Computed values

We ran r²SCAN on Cr5KSe4Te4 in C2/m, monoclinic and found that its maximum on-site magnetic moment is 3.06 μB, its J_s is 0.00 T and its E(lowest non-FM order) − E(FM) is -6.1 meV per magnetic atom.
When the zirconium cadmium oxide Zr2Cd4O in R-3m, rhombohedral is calculated with r²SCAN, the maximum on-site magnetic moment is 0.08 μB, the J_s is 0.04 T, the abs((N_↑ − N_↓)/(N_↑ + N_↓)) at E_F is 45 % and the E(lowest non-FM order) − E(FM) is 2.8 meV per magnetic atom.
When the scandium manganese iridium boride Sc2MnIr5B2 in P4/mbm, tetragonal is calculated with GGA-PBE, the maximum on-site magnetic moment is 3.39 μB, the J_s is 0.00 T, the abs((N_↑ − N_↓)/(N_↑ + N_↓)) at E_F is 0.0 % and the E(lowest non-FM order) − E(FM) is -33 meV per magnetic atom. Experiment gives it a saturation moment per atom of 0.12 μB (approximate).
When the tungsten manganese boride WMn3B4 in Pm, monoclinic is calculated with r²SCAN, the maximum on-site magnetic moment is 2.54 μB, the J_s is 1.15 T, the abs((N_↑ − N_↓)/(N_↑ + N_↓)) at E_F is 9 % and the E(lowest non-FM order) − E(FM) is 75 meV per magnetic atom.
We ran r2SCAN+U+rVV10 on the lithium manganese ruthenium bromide LiMnRuBr6 in P-1, triclinic and found that its maximum on-site magnetic moment is 4.50 μB, its J_s is 0.00 T and its E(lowest non-FM order) − E(FM) is -3 meV per magnetic atom.
When the copper rhenium oxide Cu3Re4O12 in Im-3, cubic is calculated with r²SCAN, the maximum on-site magnetic moment is 0.63 μB, the J_s is 0.00 T and the abs((N_↑ − N_↓)/(N_↑ + N_↓)) at E_F is 0.0 %.
We ran r²SCAN on NaCuO2 in R-3m and found that its maximum on-site magnetic moment is 1.00 μB, its J_s is 0.00 T and its E(lowest non-FM order) − E(FM) is -2.1 meV per magnetic atom.
When the cobalt rhodium sulfide Co2RhS4 in Imma, orthorhombic is calculated with r²SCAN, the maximum on-site magnetic moment is 2.07 μB, the J_s is 0.00 T and the E(lowest non-FM order) − E(FM) is -107 meV per magnetic atom.
We ran r2SCAN+U on Sr2FeMoO6 in I4/m and found that its maximum on-site magnetic moment is 3.95 μB, its J_s is 0.38 T and its abs((N_↑ − N_↓)/(N_↑ + N_↓)) at E_F is 100 %. Measurements on it find a saturation magnetisation of 0.251 T (tetragonal double perovskite, room-temperature value implied).
We ran r²SCAN on Mn2Fe2Si in P212121 (remark: the magnetic order is undecided) and found that its maximum on-site magnetic moment is 3.46 μB, its J_s is 2.18 T, its abs((N_↑ − N_↓)/(N_↑ + N_↓)) at E_F is 10 % and its E(lowest non-FM order) − E(FM) is 3.1 meV per magnetic atom.
We ran r²SCAN on AuFe2KNaO3 in C2, monoclinic and found that its maximum on-site magnetic moment is 3.51 μB, its J_s is 0.07 T, its abs((N_↑ − N_↓)/(N_↑ + N_↓)) at E_F is 26 % and its E(lowest non-FM order) − E(FM) is -203 meV per magnetic atom.
We ran r²SCAN on Ni2MnGa intermetallic in I4/mmm, tetragonal and found that its maximum on-site magnetic moment is 3.62 μB, its J_s is 1.15 T and its abs((N_↑ − N_↓)/(N_↑ + N_↓)) at E_F is 2 %. Experimentally, Ni2MnGa (Heusler, Fm-3m) has a saturation magnetisation of 0.603 T (290 K). Experimentally, Ni2MnGa (phase not stated) has an ordered moment of 2.8 μB (for Mn, 100 K, polarised neutron diffraction).
We ran r²SCAN on the manganese ruthenium rhodium antimonide MnRuRhSb in F-43m, cubic and found that its maximum on-site magnetic moment is 3.92 μB, its J_s is 0.96 T, its abs((N_↑ − N_↓)/(N_↑ + N_↓)) at E_F is 94 % and its E(lowest non-FM order) − E(FM) is 57 meV per magnetic atom.
We ran r2SCAN+U on the rubidium chromium chloride RbCrCl2 in P4/mmm, tetragonal and found that its maximum on-site magnetic moment is 3.75 μB, its J_s is 0.00 T and its E(lowest non-FM order) − E(FM) is -83 meV per magnetic atom.
We ran r2SCAN+rVV10 on BaFe2Se4 in I-4 and found that its maximum on-site magnetic moment is 3.48 μB, its J_s is 0.00 T and its E(lowest non-FM order) − E(FM) is -378.9 meV per magnetic atom. Experimentally, BaFe2Se4 (I4/m) has an ordered moment of 2.09 μB (for Fe, 2 K, neutron powder diffraction).
When PbPd3O6 in Cmmm is calculated with r²SCAN (remark: the magnetic order is undecided), the maximum on-site magnetic moment is 0.08 μB, the J_s is 0.05 T, the abs((N_↑ − N_↓)/(N_↑ + N_↓)) at E_F is 14 % and the E(lowest non-FM order) − E(FM) is 1 meV per magnetic atom.
We ran r²SCAN on the yttrium iron carbide Y2FeC2 in Pnma, orthorhombic and found that its maximum on-site magnetic moment is 1.91 μB, its J_s is 0.09 T, its abs((N_↑ − N_↓)/(N_↑ + N_↓)) at E_F is 10 % and its E(lowest non-FM order) − E(FM) is -72 meV per magnetic atom.
We ran r2SCAN+rVV10 on the lithium copper oxide Li2CuO2 in Immm, orthorhombic and found that its maximum on-site magnetic moment is 0.63 μB, its J_s is 0.00 T and its E(lowest non-FM order) − E(FM) is -4 meV per magnetic atom. As measured, it has an ordered moment of 0.92 μB (for Cu, very low temperature) and a saturation moment per atom of 0.198 μB (single crystal, in a saturating field, 1.45 K, pulsed-field magnetization to 60 T).
When EuAl3B in Pm-3m is calculated with r²SCAN, the maximum on-site magnetic moment is 6.83 μB, the J_s is 0.00 T, the abs((N_↑ − N_↓)/(N_↑ + N_↓)) at E_F is 0.0 % and the E(lowest non-FM order) − E(FM) is -83 meV per magnetic atom.
We ran r²SCAN on the manganese cobalt boride MnCo3B in Pm-3m, cubic and found that its maximum on-site magnetic moment is 3.86 μB, its J_s is 1.48 T, its abs((N_↑ − N_↓)/(N_↑ + N_↓)) at E_F is 8 % and its E(lowest non-FM order) − E(FM) is 76.9 meV per magnetic atom.
We ran r²SCAN on Y8Co2Zn7 intermetallic in P2/m, monoclinic and found that its maximum on-site magnetic moment is 1.16 μB, its J_s is 0.04 T, its abs((N_↑ − N_↓)/(N_↑ + N_↓)) at E_F is 0.0 % and its E(lowest non-FM order) − E(FM) is 4 meV per magnetic atom.
When the manganese arsenide MnAs2 in C2/m, monoclinic is calculated with r²SCAN (remark: the magnetic order is undecided), the maximum on-site magnetic moment is 3.19 μB, the J_s is 0.00 T, the abs((N_↑ − N_↓)/(N_↑ + N_↓)) at E_F is 0.0 % and the E(lowest non-FM order) − E(FM) is -3 meV per magnetic atom.
When the cerium iridium boride CeIr2B2 in Fddd, orthorhombic is calculated with GGA-PBE, the maximum on-site magnetic moment is 0.77 μB, the J_s is 0.15 T, the abs((N_↑ − N_↓)/(N_↑ + N_↓)) at E_F is 54 % and the E(lowest non-FM order) − E(FM) is 11 meV per magnetic atom.
When Nb2Ni6Be9Ga2 intermetallic in R-3m, rhombohedral is calculated with r²SCAN, the maximum on-site magnetic moment is 0.07 μB, the J_s is 0.02 T and the abs((N_↑ − N_↓)/(N_↑ + N_↓)) at E_F is 1 %.